Simulation summary

Compound, Symmetry, Case, Functional, Remark, Calculated electronic band gap [eV], observed
germanium, Pbam, -, hybrid DFT (HSE06), -, 0.93, -
SnSi3, P3m1, "+1.5% biaxial strain in the (0001) plane, other dimensions held", B1WC, -, 0.68, -
HgAu2ZnGa, P3m1, -, BEEF-vdW, -, 0.00, -
HfPt2S6, R-3, -, optB86b-vdW, -, 1.17, -
In4AlAs4Sb, R3m, +0.75% shear strain between [1-100] and [11-20], hybrid DFT (HSE06), -, 0.50, -
CaAg2S2, I4/mmm, -, hybrid DFT (HSE06), -, 1.37, -
Mg3Mn3Se4Te2, P3m1, on the lattice of Mg3Zn3Se4Te2, hybrid DFT (HSE06), -, 1.42, -
YPdAg4, R3m, -, r2SCAN-L, -, 0.00, -
Mg2ZnSi, Amm2, -, hybrid DFT (HSE06), -, 0.00, -
Pb3CdSnS5, R3m, "+1% uniaxial strain along [0001], other dimensions held", DFT (r2SCAN), -, 0.58, -
VFeCoAl, F-43m, -, PBEsol+DMFT, -, 0.00, -
K2N3I, P4/mbm, -, hybrid DFT (HSE06), -, 5.02, -
Hf2In, P6_3/mmc, -, revTPSS, -, 0.00, -
Al4P2AsSb, R3m, "+3% biaxial strain in the (0001) plane, other dimensions held", r2SCAN50, -, 3.26, -
CsRbY2Se4, P-6m2, -, hybrid DFT (HSE06), -, 2.82, -
CaRuZn, Imma, -, r2SCAN+SOC, -, 0.00, -
CsZnP, P63/mmc, -, hybrid DFT (HSE06), -, 1.10, -
dipotassium peroxide, C2/m, -, HISS, -, 4.50, -
GeTiO4, Cc, +2% biaxial strain in the (100) plane, PBEsol+DMFT, -, 5.87, -
MgMoN2, P6_3/mmc, +2% uniaxial strain along [0001], DFT (PBEsol), -, 0.85, -
NbTiSi2, Amm2, -, hybrid DFT (HSE06), -, 0.00, -
chalcopyrite zinc tin diarsenide, -, +0.5% biaxial strain in the (001) plane, HSE12s, -, 0.79, "unstrained ZnSnAs2 (I-42d): band gap = 0.7 eV (polycrystal, thermal gap from Arrhenius slope of high-temperature conductivity)"
Ga5AlP4Sb2, Pmm2, -1.5% biaxial strain in the (001) plane, hybrid DFT (HSE06), -, 1.00, -
InScGaAl2N5, Cm, -, r2SCAN+D3(BJ), -, 2.50, -
CsHgBiF6, P312, -, WC, -, 3.41, -
Ti4RhIn, P4/mmm, -, hybrid DFT (HSE06), doubtful: it relaxed to a cell whose proportions differ from the given one's by over 8%, 0.00, -
Cd3SSe2, P3m1, -, hybrid DFT (HSE06), -, 1.60, -
MgTeO4, I-4, -, HSEsol, -, 5.09, -
GaBNAs, P-6m2, at 1 GPa, r2SCAN+rVV10, -, 0.15, -
Hf3C2, R3m, -, v2-sregTM, -, 0.00, -
TiPt, P2_1/m, -, hybrid DFT (HSE06), -, 0.00, -
Sc4NS3, Cmmm, -, DFT (r2SCAN), -, 0.00, -